With r²SCAN, we obtain for ordered Mg$_{0.5}$Zn$_{0.5}$S (space group P-4m2) a κ$_{ph}$,a (300 K, r2SCAN BTE) of 18.96 W m-1 K-1, a r2SCAN lattice thermal conductivity κ$_{L}$ in the b direction at room temperature from the phonon Boltzmann equation of 18.96 W m-1 K-1, a lattice thermal conductivity along the c axis at room temperature (BTE, r2SCAN) of 15.10 W m-1 K-1, a Λ$_{50}$ at room temperature (phonon BTE, r2SCAN) of 99.4 nm, a directionally averaged lattice thermal conductivity κ$_{l}$ at room temperature for a monoisotopic composition (Peierls–Boltzmann equation, r2SCAN) of 18.61 W m-1 K-1 and a four-phonon contribution to the total scattering rate of heat-carrying phonons at room temperature (BTE, r2SCAN) of 9.3 %.
Calculations on Al2 Ga1 In1 O6 (space group C2/c, no. 15) with r²SCAN yield a κ$_{ph}$,a (300 K, r2SCAN BTE) of 5.84 W m-1 K-1, a r2SCAN lattice thermal conductivity κ$_{L}$ in the b direction at room temperature from the phonon Boltzmann equation of 5.38 W m-1 K-1, a lattice thermal conductivity along the c axis at room temperature (BTE, r2SCAN) of 7.46 W m-1 K-1, a Λ$_{50}$ at room temperature (phonon BTE, r2SCAN) of 49.1 nm, a directionally averaged lattice thermal conductivity κ$_{l}$ at room temperature for a monoisotopic composition (Peierls–Boltzmann equation, r2SCAN) of 6.31 W m-1 K-1 and a four-phonon contribution to the total scattering rate of heat-carrying phonons at room temperature (BTE, r2SCAN) of 5.6 %.
With r²SCAN, we obtain for EuB$_{2}$S$_{4}$ (space group P2$_{1}$/c) (remark: without scattering by spins) a κ$_{ph}$,a (300 K, r2SCAN BTE) of 1.82 W m-1 K-1, a r2SCAN lattice thermal conductivity κ$_{L}$ in the b direction at room temperature from the phonon Boltzmann equation of 2.06 W m-1 K-1, a lattice thermal conductivity along the c axis at room temperature (BTE, r2SCAN) of 2.88 W m-1 K-1, a directionally averaged lattice thermal conductivity κ$_{l}$ at room temperature for a monoisotopic composition (Peierls–Boltzmann equation, r2SCAN) of 2.19 W m-1 K-1 and a highest principal lattice thermal conductivity (LTC) at room temperature from an r2SCAN phonon BTE calculation of 2.92 W m-1 K-1.
With r²SCAN+rVV10, we obtain for Mg3CdO4 (space group Pmn21) a κ$_{ph}$,a (300 K, r2SCAN BTE) of 19.91 W m-1 K-1, a r2SCAN lattice thermal conductivity κ$_{L}$ in the b direction at room temperature from the phonon Boltzmann equation of 18.21 W m-1 K-1, a lattice thermal conductivity along the c axis at room temperature (BTE, r2SCAN) of 24.51 W m-1 K-1, a Λ$_{50}$ at room temperature (phonon BTE, r2SCAN) of 182.8 nm, a directionally averaged lattice thermal conductivity κ$_{l}$ at room temperature for a monoisotopic composition (Peierls–Boltzmann equation, r2SCAN) of 21.75 W m-1 K-1 and a four-phonon contribution to the total scattering rate of heat-carrying phonons at room temperature (BTE, r2SCAN) of 6.2 %.
With r²SCAN, we obtain for pyrochlore holmium pyrogermanate a κ$_{ph}$,a (300 K, r2SCAN BTE) of 5.75 W m-1 K-1, a r2SCAN lattice thermal conductivity κ$_{L}$ in the b direction at room temperature from the phonon Boltzmann equation of 5.75 W m-1 K-1, a lattice thermal conductivity along the c axis at room temperature (BTE, r2SCAN) of 5.75 W m-1 K-1, a Λ$_{50}$ at room temperature (phonon BTE, r2SCAN) of 51.9 nm, a directionally averaged lattice thermal conductivity κ$_{l}$ at room temperature for a monoisotopic composition (Peierls–Boltzmann equation, r2SCAN) of 5.77 W m-1 K-1 and a four-phonon contribution to the total scattering rate of heat-carrying phonons at room temperature (BTE, r2SCAN) of 10.0 %.
Calculations on antiperovskite Ca$_{3}$BiN (space group Pm-3m) with r²SCAN yield a κ$_{ph}$,a (300 K, r2SCAN BTE) of 5.12 W m-1 K-1, a r2SCAN lattice thermal conductivity κ$_{L}$ in the b direction at room temperature from the phonon Boltzmann equation of 5.12 W m-1 K-1, a lattice thermal conductivity along the c axis at room temperature (BTE, r2SCAN) of 5.12 W m-1 K-1, a Λ$_{50}$ at room temperature (phonon BTE, r2SCAN) of 9.2 nm, a directionally averaged lattice thermal conductivity κ$_{l}$ at room temperature for a monoisotopic composition (Peierls–Boltzmann equation, r2SCAN) of 5.18 W m-1 K-1 and a four-phonon contribution to the total scattering rate of heat-carrying phonons at room temperature (BTE, r2SCAN) of 7.8 %.
Calculations on BiAl(BO3)2 (space group C2, no. 5) with r²SCAN yield a κ$_{ph}$,a (300 K, r2SCAN BTE) of 3.34 W m-1 K-1, a r2SCAN lattice thermal conductivity κ$_{L}$ in the b direction at room temperature from the phonon Boltzmann equation of 1.23 W m-1 K-1, a lattice thermal conductivity along the c axis at room temperature (BTE, r2SCAN) of 2.47 W m-1 K-1, a Λ$_{50}$ at room temperature (phonon BTE, r2SCAN) of 15.7 nm, a directionally averaged lattice thermal conductivity κ$_{l}$ at room temperature for a monoisotopic composition (Peierls–Boltzmann equation, r2SCAN) of 2.13 W m-1 K-1 and a four-phonon contribution to the total scattering rate of heat-carrying phonons at room temperature (BTE, r2SCAN) of 37.0 %.
With r²SCAN, we obtain for Ho3ScO6 (space group R-3) a κ$_{ph}$,a (300 K, r2SCAN BTE) of 12.94 W m-1 K-1, a r2SCAN lattice thermal conductivity κ$_{L}$ in the b direction at room temperature from the phonon Boltzmann equation of 12.94 W m-1 K-1, a lattice thermal conductivity along the c axis at room temperature (BTE, r2SCAN) of 11.35 W m-1 K-1, a Λ$_{50}$ at room temperature (phonon BTE, r2SCAN) of 135.0 nm, a directionally averaged lattice thermal conductivity κ$_{l}$ at room temperature for a monoisotopic composition (Peierls–Boltzmann equation, r2SCAN) of 12.41 W m-1 K-1 and a four-phonon contribution to the total scattering rate of heat-carrying phonons at room temperature (BTE, r2SCAN) of 2.0 %.
Calculations on La2ZnTiO6 (space group P21/c) with r²SCAN yield a κ$_{ph}$,a (300 K, r2SCAN BTE) of 3.53 W m-1 K-1, a r2SCAN lattice thermal conductivity κ$_{L}$ in the b direction at room temperature from the phonon Boltzmann equation of 2.66 W m-1 K-1, a lattice thermal conductivity along the c axis at room temperature (BTE, r2SCAN) of 3.48 W m-1 K-1, a Λ$_{50}$ at room temperature (phonon BTE, r2SCAN) of 30.8 nm, a directionally averaged lattice thermal conductivity κ$_{l}$ at room temperature for a monoisotopic composition (Peierls–Boltzmann equation, r2SCAN) of 3.16 W m-1 K-1 and a four-phonon contribution to the total scattering rate of heat-carrying phonons at room temperature (BTE, r2SCAN) of 6.3 %.
Calculations on cubic boron arsenide (space group F-43m) with r²SCAN yield a κ$_{ph}$,a (300 K, r2SCAN BTE) of 1408.43 W m-1 K-1, a r2SCAN lattice thermal conductivity κ$_{L}$ in the b direction at room temperature from the phonon Boltzmann equation of 1408.43 W m-1 K-1, a lattice thermal conductivity along the c axis at room temperature (BTE, r2SCAN) of 1408.43 W m-1 K-1, a Λ$_{50}$ at room temperature (phonon BTE, r2SCAN) of 1298.6 nm, a directionally averaged lattice thermal conductivity κ$_{l}$ at room temperature for a monoisotopic composition (Peierls–Boltzmann equation, r2SCAN) of 1654.90 W m-1 K-1 and a four-phonon contribution to the total scattering rate of heat-carrying phonons at room temperature (BTE, r2SCAN) of 24.1 %. Measurements on it find a thermal conductivity of 11.4 W/(cm K), or 1140 W/(m K) (zincblende) and a thermal conductivity of 2400 W/(m K) (295 K, nanosecond TDTR with no transducer).
With r²SCAN+rVV10, we obtain for pyrite-type CdSe2 (space group Pa-3) a κ$_{ph}$,a (300 K, r2SCAN BTE) of 1.70 W m-1 K-1, a r2SCAN lattice thermal conductivity κ$_{L}$ in the b direction at room temperature from the phonon Boltzmann equation of 1.70 W m-1 K-1, a lattice thermal conductivity along the c axis at room temperature (BTE, r2SCAN) of 1.70 W m-1 K-1, a Λ$_{50}$ at room temperature (phonon BTE, r2SCAN) of 24.7 nm, a directionally averaged lattice thermal conductivity κ$_{l}$ at room temperature for a monoisotopic composition (Peierls–Boltzmann equation, r2SCAN) of 1.71 W m-1 K-1 and a four-phonon contribution to the total scattering rate of heat-carrying phonons at room temperature (BTE, r2SCAN) of 11.5 %.
With r²SCAN, we obtain for Cu$_{2}$CdSnTeSe$_{3}$ (space group Cm) (remark: without scattering by electrons) a κ$_{ph}$,a (300 K, r2SCAN BTE) of 4.39 W m-1 K-1, a r2SCAN lattice thermal conductivity κ$_{L}$ in the b direction at room temperature from the phonon Boltzmann equation of 4.34 W m-1 K-1, a lattice thermal conductivity along the c axis at room temperature (BTE, r2SCAN) of 4.04 W m-1 K-1, a directionally averaged lattice thermal conductivity κ$_{l}$ at room temperature for a monoisotopic composition (Peierls–Boltzmann equation, r2SCAN) of 4.23 W m-1 K-1 and a highest principal lattice thermal conductivity (LTC) at room temperature from an r2SCAN phonon BTE calculation of 4.39 W m-1 K-1.